First-principles data

PBE+D3 predicts that rhombohedral Sb [R-3m] (+2.4% biaxial strain parallel to (0001)) (remark: without LO-TO splitting) has a highest zone-center phonon frequency of 137 cm-1. When unstrained Sb (A7 (Sb-I), R-3m) is measured, the highest zone-centre phonon is 149.8 cm⁻¹ (300 K, Raman spectroscopy).